First-principles data

MnGe₄S₅ (I4, tetragonal) by HISS (remark: not the ground state) → net magnetic moment μ 0.5 μ_B/atom
low cristobalite (SiO₂) by rev-vdW-DF2 → c33 42.10 GPa, c44 65.55 GPa, Poisson's ratio ν_H in the Hill approximation -0.051, longitudinal wave velocity of the polycrystalline aggregate 5.608 km/s, transverse wave speed c_T in a polycrystalline solid 4.061 km/s, Debye temperature from elastic constants 548.0 K [measured: C33 = 42.4 GPa (Brillouin scattering), C44 = 67.2 GPa (single crystal, Brillouin scattering), Poisson's ratio = -0.166 (α-cristobalite, 298 K, isotropic aggregate average from single-crystal elastic constants), Debye temperature = 475 K (cristobalite, low-temperature limit); SiO2 (amorphous): transverse speed of sound = 3764 m/s (293 K, fused silica); SiO2 (amorphous, fused quartz): longitudinal speed of sound = 5.96 km/s]
InYBi₂O₆ (Pc, monoclinic) by DFT-r2SCAN → shortest In–X distance (X in the first shell) 2.157 Å, largest In–ligand distance in the first coordination shell 2.274 Å
Cd₆Mg₂S₅Se₃ (P3m1, trigonal) by DFT-r2SCAN → calculated E_g^dir 1.387 eV
SnCuNi₂ (Fm3̄m, cubic), +3% shear strain between [110] and [001] by DFT (LDA) → calculated energy band gap 0.0 eV
Rh₂Sr₂GeSi (P4mm, tetragonal), -3% biaxial strain in the (001) plane by DFT-r2SCAN (remark: doubtful) → elastic strain energy 20.86 meV per atom
C₁₄H₁₄N₄O₄ (P1̄, triclinic), at 2 GPa by DFT (LDA) (remark: doubtful) → CBM effective mass 2.75 m_0
Cu₂PbBaSe₂F₂ (P4mm, tetragonal) by DFT-PBEsol → E_onset (α = 10 μm⁻¹) 1.526 eV, reflectivity R(λ = 589 nm) 27.73 %, index of refraction at 589 nm 3.070, optical extinction coefficient at a wavelength of 589 nm 0.653, index of refraction at 193 nm 1.914, optical extinction coefficient at a wavelength of 193 nm 2.051
C₈H₆N₂S₆ (P2₁/c, monoclinic), at 1.5 GPa by PET-OMat-S+D3(BJ) (machine-learned potential) → lowest zone-center optical phonon frequency (negative if imaginary) 59.14 cm⁻¹
Pd₈SbP₂ (C2/m, monoclinic), -0.75% biaxial strain in the (100) plane by DFT-r2SCAN → unit-cell parameter a 7.424 Å, b lattice parameter 10.74 Å, c-axis lattice parameter 4.355 Å, mass density 10.23 g cm⁻³, nearest-neighbor distance averaged over all atoms 2.407 Å, shortest Pd–X distance (X in the first shell) 2.326 Å
Cr2CdC (Cm), spins parallel by DFT-PBEsol (remark: doubtful) → net magnetic moment μ 0.1 μ_B/atom
In₂Ag₄YCe (P4/mmm, tetragonal) by DFT-PBEsol → formation energy per atom -0.3 eV atom⁻¹